Calculated properties

WMoN(110) surface (space group No. 10), 9.9-Å-thick slab
functional: GGA-PBE
density of states within about 0.2 eV of the Fermi level: 0.595 states/eV per atom

ZrTi3O8 (space group C222), Ta substituting for Ti (site 2 of 2), 16.7% Ta
functional: GGA-PBE
lattice constant a: 5.505 Å
lattice constant b: 9.988 Å
lattice constant c: 5.514 Å
mean distance from the doped site to its 6 nearest neighbours: 1.991 Å
change in volume per atom: 1.978 %

hafnium germanate (space group No. 65)
functional: PW91
remark: doubtful: it includes the strain energy of another functional's geometry
energy of formation: -2.5 eV/atom

Hf3Zr3N4 (space group No. 8)
functional: PET-OMat-S (machine-learned potential)
shear modulus (Hill average): 58.24 GPa
Young's modulus (Hill average): 157.4 GPa
Poisson's ratio (Hill average): 0.352
longitudinal speed of sound in a polycrystal: 5.044 km/s
transverse speed of sound in a polycrystal: 2.412 km/s
elastic Debye temperature: 332.3 K

GaAlP2(100) surface (space group No. 31), 7.7-Å-thick slab
functional: MACE-MPA-0+D3(BJ) (machine-learned potential)
surface energy: 1.0 J/m2

VCr2SeSTe4, Cr_Te⁰ center (site 2 of 4) in a sheet, 27-atom cell, μ_i = μ_i(pure element)
functional: GGA-PBEsol
remark: not the ground state; doubtful
defect formation energy: 2.3 eV

nickel monosilicide (space group No. 59), V_Si⁰ center, cell size N_atoms = 32
functional: r2SCAN+rVV10
density of states within about 0.4 eV of the Fermi level: 0.210 states/eV per atom

TaWMo2Se8 (space group No. 156)
functional: PBE+D3(BJ)
density of states within about 0.4 eV of the Fermi level: 0.203 states/eV per atom

alpha-ThSi2-type lanthanum disilicide(100) surface (space group No. 141), 8.7-Å-thick slab
functional: GGA-PBE
work function: 3.4 eV

W3GeSi5 (space group Fmm2)
functional: PET-OMat-S (machine-learned potential)
lowest optical phonon at the zone centre (negative if imaginary): 122.0 cm⁻¹

AlGa5As4Sb2 (space group No. 1)
functional: r²SCAN
mean electron mass: 0.06 m_e

yttrium orthoaluminate (space group No. 167)
functional: r²SCAN
volume: 10 Å³/atom
experiment: YAlO3 (P63/mmc): volume 12.34 Å³/atom (diffraction)